DFT results

We ran GGA-PBEsol on GaLi2PTe (space group P4/mmm, no. 123) and found that its average volume per atom is 19.6 Å^3/atom.

We ran GGA-PBEsol on Ba3BPO3 (space group P63/mmc, no. 194) (biaxial ε_∥ = -1%, (0001) plane) and found that its average volume per atom is 21.4 Å^3/atom. Experiment gives unstrained Ba3BPO3 (P63/mmc) a volume of 22.13 Å³/atom (diffraction).

We ran MACE-MPA-0+D3(BJ) (machine-learned potential) on TaLi2PO6 (space group P4/m, no. 83) (at a pressure of 4 GPa) and found that its average volume per atom is 9.4 Å^3/atom.

We ran GGA-PBE on cubic PbTiO3 (space group Pm-3m) (at 16 GPa) and found that its average volume per atom is 11.6 Å^3/atom. In experiments on PbTiO3 (P4mm) at ambient pressure, the volume is 12.63 Å³/atom (diffraction).

We ran GGA-PBEsol on Al3B3N5P (space group Cm, no. 8) and found that its average volume per atom is 10.3 Å^3/atom.

We ran PET-MAD-S 1.6 (machine-learned potential) on PdAl2 (space group Fm-3m) and found that its average volume per atom is 17.3 Å^3/atom.

When normal spinel In2MgO4 is calculated with GGA-PBE, the average volume per atom is 13.2 Å^3/atom.

When TiZrCr2N4 (space group Pmm2, no. 25) ([010] axis strained uniaxially by +0.5%) is calculated with MACE-MPA-0 (machine-learned potential), the average volume per atom is 9.7 Å^3/atom.

We ran DFT-LDA on fluorite-type CoSi2 (space group Fm-3m) and found that its average volume per atom is 12.3 Å^3/atom. Measurements on CoSi2 (Fm-3m) find a volume of 12.87 Å³/atom (diffraction).

We ran DFT-LDA on Sn2W2SSe7 (space group P3m1, no. 156) and found that its average volume per atom is 21.1 Å^3/atom.

We ran PET-MAD-S 1.6 (machine-learned potential) on Nb5VN3 (space group Cm) (+0.75% biaxial strain in the (001) plane) and found that its average volume per atom is 13.1 Å^3/atom.

We ran PBE+U on PbMn3O7 (space group P21/m) and found that its average volume per atom is 11.8 Å^3/atom.